- Y3Fe5O12 [Ia-3d]: r²SCAN+U magnetic moment 0.2 μB per atom; vs lab value: saturation moment per atom 0.25 μB (garnet, single crystal, 5.5 K, vibrating sample magnetometry)
- Ba2FeCrO5 [Cm]: r²SCAN+U magnetic moment 0.0 μB per atom
- Bi2IrVTe6 [R-3m]: r²SCAN+rVV10 ρ_calc 8.27 g/cm3, energy above the convex hull of competing phases 78 meV per atom, cohesive energy 3.56 eV atom⁻¹, electronic DOS g(EF) 0.31 per eV per atom
- ordered CoGe0.5Si0.5 [P21]: r²SCAN shear modulus 106 GPa, Young's modulus 273 GPa
- VMn2 [I4/mmm]: r²SCAN magnetic moment 0.0 μB per atom
- yttrium oxide [R-3c], NSP calculation: r²SCAN+U calculated band gap 5.1 eV; vs lab value: Y2O3 (cubic, Ia-3): band gap 5.6 eV
- RuRe2O6 [Pbcn], (001) surface: r²SCAN surface energy 1.8 J m-2
- Sc2IrO5 [C2/c]: r²SCAN magnetic moment 0.0 μB per atom
- palladium(III) oxide [Cmce]: r²SCAN V/N 11 Å³ per atom
- BaGe2O4 [P21/c]: r²SCAN V/N 17 Å³ per atom
- ordered FeGa1.5Al2.5 [P21]: r²SCAN maximum magnetic moment on an individual atom 0.89 Bohr magnetons, volume magnetization μ0M 0.00 T, spin polarization ratio at the Fermi energy (absolute value) 0.00 %, FM stabilisation energy against the most favourable competing order -7 meV per magnetic atom
- Ga2V5S8 [P1], (100) surface: r²SCAN surface energy 0.7 J m-2